Cu3Au-type Nb3Si by PBE → volume 16.8 Å³ per atom [measured: volume = 18.79 Å³/atom (diffraction)]
cubic GaAs, +2% [111] uniaxial strain by PBEsol → volume 23.0 Å³ per atom [measured: unstrained GaAs (F-43m): volume = 22.59 Å³/atom (diffraction)]
Ga2AlN3 (P3m1), at 9 GPa by PBEsol → lattice constant a 3.114 Å, lattice constant c 15.14 Å, density 5.441 g/cm³, mean distance to the nearest neighbour 1.893 Å, shortest distance from Ga to its first shell of neighbours 1.907 Å, longest distance from Ga to its first shell of neighbours 1.932 Å
BaSrNb2O6 (P4/mmm), at 20 GPa by PBEsol → calculated band gap 0.00 eV